Al2 Cu3 Y1 (Cmmm, orthorhombic); r2SCAN; r2SCAN resistivity of a square wire of width 8 nm at room temperature 20.2 μΩ·cm
Pt1 Se1 Te1 (P-3m1, trigonal); phonons alone in r2SCAN, at 300 K; electron mean free path λ at room temperature (r2SCAN) 7.4 nm
SbB4As3O16 (P-4); r2SCAN+rVV10; cell volume per atom 12 Å^3/atom
Cl1 S1 Sc1 (P3m1, trigonal); rev-vdW-DF2; net spin moment 0.0 μ_B/atom
NiBi2 (C2/m); r2SCAN; √⟨v_F²⟩ 5.78 10⁵ m/s; ωp,mid/ωp,min 1.2
K1 La1 O3 Pd1 (C2/m, monoclinic); r2SCAN; cell volume per atom 16 Å^3/atom; vs expt.: volume 15.97 Å³/atom (294 K, diffraction)
NaBr3 (sodium tribromide) (R-3m, rhombohedral); DD-r2SCANH with spin-orbit coupling; calculated energy gap 3.5 eV
BeSe (beryllium selenide) (P63/mmc, hexagonal); HSE06, on the structure from r2SCAN; ε∞ (HSE06) 10.07; vs expt.: BeSe (F-43m): electronic permittivity 6.1
Ba1 Li2 Se4 Sn1 (I-42m, tetragonal); an optimally tuned hybrid (PBE-based, with a spin-orbit correction); min. direct gap minus Eg (optimally tuned hybrid DFT) 0.00 eV
Ba2 Bi2 H1 K3 (I-4m2, tetragonal); r2SCAN; cell volume per atom 38 Å^3/atom
Br6 Pb4 Se1 (Cm, monoclinic); r2SCAN+rVV10; formation enthalpy -1.0 eV/atom
H3 Li1 O5 S1 (P1, triclinic); r2SCAN (remark: without LO-TO splitting); maximum zone-center phonon frequency (no LO-TO splitting) 2928 cm⁻¹